Computed values

Compound	Symmetry	Case	experiment	Method	Remark	Result
NbLiO3	P2_1/c, monoclinic	-3% axial strain in the [010] direction	unstrained NbLiO3 (R3c): density 4700 kg/m³ (single crystal, trigonal 3m)	PBEsol	-	lattice parameter a 6.302 angstrom; lattice parameter b 7.945 angstrom; length of lattice vector c 9.481 angstrom; density 4.138 g/cm^3; mean nearest-neighbour distance 1.900 angstrom; minimum distance from Li to its nearest neighbors 1.900 angstrom
GeSn2N4	P2_1/m, monoclinic	-	-	AM05	doubtful	hole eff. mass (directional harmonic avg.) 6.914 mₑ
Pb3ZrNb2O9	P4mm	-	-	AM05	-	electronic density of states near the Fermi level (within about 0.4 eV) 0.285 states/eV per atom
nitratine (NaNO3)	R-3c, rhombohedral	under 1.5 GPa	-	HSE06@PBE	-	calculated direct gap Eg,dir 5.449 eV
ordered Sc0.5In0.5N	Cm, monoclinic	-	-	WC	-	calculated VBM–CBM gap 1.4 eV
Mg6SeTe5	Cmmm, orthorhombic	+1.6% isotropic strain within the (001) plane	-	r2SCAN	-	longest center-to-vertex distance in the Te coordination polyhedron 3.280 angstrom; relative change in the (001) interplanar spacing -0.932 %
ordered Bi2Se1.5Te1.5	Pm, monoclinic	+0.5% isotropic strain within the (001) plane	-	PBE+D3(BJ)	-	energy difference ΔE with respect to the unstrained lattice 0.296 meV atom⁻¹; average in-plane normal stress (+ tensile, − compressive) 0.312 GPa
zinc-blende CdSe	-	-0.5% axial strain in the [110] direction	unstrained CdSe (sphalerite, F-43m): band gap 1.7 eV (300 K, direct)	WC	-	calculated direct gap Eg,dir 0.492 eV
chalcopyrite AgInS2	I-42d	-	a = 5.828, c = 11.19 Å (chalcopyrite, L.T., 298 K), density 5 g/cm³ (chalcopyrite, low-temperature form)	r2SCAN	-	lattice parameter a 5.897 angstrom; length of lattice vector c 11.33 angstrom; density 4.836 g/cm^3; mean nearest-neighbour distance 2.501 angstrom; minimum distance from Ag to its nearest neighbors 2.562 angstrom; longest center-to-vertex distance in the Ag coordination polyhedron 2.562 angstrom
PbSe	Fm-3m	on the lattice of PbS	unstrained PbSe (Fm-3m): Young's modulus 64.3 GPa (polycrystal, resonant ultrasound spectroscopy), Poisson's ratio 0.27 (polycrystal); unstrained PbSe (rock salt, Fm-3m): shear modulus 25.3 GPa (ultrasonic sound velocity), C11 123.7 GPa (298 K), C12 19.3 GPa (298 K), C44 15.9 GPa (298 K)	PBE	-	polycrystalline shear modulus in the Voigt-Reuss-Hill approximation 33.17 GPa; Hill-averaged Young's modulus 86.27 GPa; C11 182.3 GPa; C12 16.96 GPa; C44 16.03 GPa; Voigt-Reuss-Hill Poisson ratio ν_VRH 0.300
WSnCu2O6	R-3, rhombohedral	-	-	PBEsol	-	average electron effective mass 0.90 mₑ
Zn2PbSe3	Immm, orthorhombic	-	-	LDA	-	electronic density of states near the Fermi level (within about 0.2 eV) 0.137 states/eV per atom
ordered W0.5Mo0.5SSe	P-6m2, hexagonal	-	-	r2SCAN	doubtful: it includes the strain energy of another functional's geometry	formation energy -0.8 eV atom⁻¹
VWS4	-	sheet, biaxial in-plane strain ε = +1.6%	-	r2SCAN	-	calculated VBM–CBM gap 0.0 eV
beta′-AgMg	-	-1.5% axial strain in the [110] direction	-	EAM (force field)	-	energy difference ΔE with respect to the unstrained lattice -0.567 meV atom⁻¹; longitudinal stress in uniaxial tension (+) or compression (−) 0.735 GPa
MoSSe	P6_3mc, hexagonal	-	-	optB88-vdW	-	volume per atom 20 Å³ per atom
CrNbSi	P-62m, hexagonal	-	-	PBEsol	-	formation energy -0.6 eV atom⁻¹
PdPtSi2	Pmn2_1, orthorhombic	-	-	PBEsol	-	volume per atom 15 Å³ per atom
TiO2	P3_221, trigonal	-	TiO2 (anatase, I41/amd): electron mass 1 m_e (approximate)	PBEsol	-	average electron effective mass 1.15 mₑ
Sb3As	R-3m, rhombohedral	+3% biaxial strain parallel to (0001), zero out-of-plane strain	-	LDA	without LO-TO splitting	highest Γ-point phonon frequency 173 1/cm
BaO2	I4/mmm, tetragonal	lattice fixed to that of SrO2	-	PBE+D3(BJ)	-	lowest zone-center optical phonon frequency (negative if imaginary) 233.3 1/cm
LaRbS2	R-3m, rhombohedral	+1% isotropic strain within the (0001) plane	LaRbS2 (R-3m): band gap 3.84 eV (doped, band edge in photoluminescence excitation)	HSE06@PBE	-	calculated VBM–CBM gap 3.6 eV
NbRuC	P-62m	-	-	vdW-DF	doubtful: it includes the strain energy of another functional's geometry	formation energy 0.0 eV atom⁻¹
ordered Zr0.5Ti0.5Se2	I-4m2, tetragonal	under uniaxial strain of +3% in the [100] direction, other dimensions fixed	-	GFN1-xTB (tight binding)	doubtful: the cell isn't fully relaxed	energy difference ΔE with respect to the unstrained lattice 42.63 meV atom⁻¹; longitudinal stress in uniaxial tension (+) or compression (−) 3.399 GPa
ordered Hf0.5Zr0.5O2	P2_1, monoclinic	-3.6% isotropic strain within the (001) plane	-	PBEsol	-	lattice parameter a 4.919 angstrom; lattice parameter b 5.000 angstrom; length of lattice vector c 5.454 angstrom; density 8.354 g/cm^3; mean nearest-neighbour distance 2.025 angstrom; minimum distance from O to its nearest neighbors 1.982 angstrom
Ti3Ta3C4Si2	P3m1	+1.6% biaxial strain in the (0001) plane	-	PBEsol	-	electronic density of states near the Fermi level (within about 0.4 eV) 0.376 states/eV per atom
Ni2PtFe2	R-3m, rhombohedral	-	-	MACE-MPA-0 (machine-learned potential)	-	incompressibility 183 GPa
AlVO3	Pnma, orthorhombic	-	-	r2SCAN	-	magnetization M 0.4 μB per atom
Ag2GaAlO4	P-6m2	+0.8% biaxial strain in the (10-10) plane	-	PBE	-	calculated VBM–CBM gap 0.8 eV
PbTi2Sr3O9	P4/mmm, tetragonal	-	-	PBE	-	density 5.880 g/cm^3; mean nearest-neighbour distance 2.145 angstrom; lattice parameter a 4.064 angstrom; length of lattice vector c 12.14 angstrom; average of the 6 shortest interatomic distances from the Pb site 2.093 angstrom
2H-MoTe2	P63/mmc	-	-	rev-vdW-DF2	-	average electron effective mass 0.49 mₑ
CsGeI2Br	Pmmm	+0.8% biaxial strain in the (001) plane	-	PBEsol	-	lattice parameter a 4.368 angstrom; lattice parameter b 5.504 angstrom; length of lattice vector c 7.910 angstrom; density 4.709 g/cm^3; mean nearest-neighbour distance 3.091 angstrom; minimum distance from I to its nearest neighbors 2.999 angstrom